rev-vdW-DF2 run on CsMgI3 (Pm-3m) finished: calculated band gap = 1.2 eV; vs experiment: CsMgI3 (CsNiCl3 type, P63/mmc): band gap = 4.8 eV (approximate value)
PBE run on Ba2AuAlGe2 (Imm2) finished: calculated band gap = 0.0 eV
r2SCAN+rVV10 run on Cs2NaYI6 (Fm-3m) finished: calculated band gap = 3.5 eV; vs experiment: Cs2NaYI6 (P21/c): optical gap = 3.65 eV (powder, diffuse reflectance)
r2SCAN run on Rb5AuSn4 (P-1) finished: calculated band gap = 1.1 eV
HSE06 run on CsKPt (P63/mmc) finished: calculated band gap = 2.0 eV
r2SCAN run on B4O3N2 (Imm2) finished: calculated band gap = 6.0 eV
PBE run on Sc4TiNi2Si (I4/mcm) finished: calculated band gap = 0.0 eV
HSE06 run on hexagonal LaCl3 (P63/m) finished: calculated band gap = 5.8 eV; vs experiment: band gap = 7.0 eV
HSE06 run on Li2ErBiTe4 (R-3m) (remark: 4f levels left out) finished: calculated band gap = 1.6 eV
r2SCAN+U+rVV10 run on CaMn2Br6 (Pnnm) finished: calculated band gap = 3.9 eV
GW (G₀W₀@r2SCAN) run on Li8Tc6O25 (P1) finished: calculated band gap = 4.0 eV
r2SCAN+rVV10 run on Rb2AgFeCl6 (R-3m) finished: calculated band gap = 0.8 eV
HSE06 run on KSnF5 (P4/mmm) finished: calculated band gap = 6.8 eV
HSEsol run on Tl2AgI3 (R-3) finished: calculated band gap = 2.9 eV
r2SCAN+D4 run on N2S5O5 (P1), non-spin-polarized finished: calculated band gap = 2.6 eV
GW (G₀W₀@r2SCAN) run on Ba3Si2B6O16 (P-1), start: r²SCAN finished: calculated band gap = 8.7 eV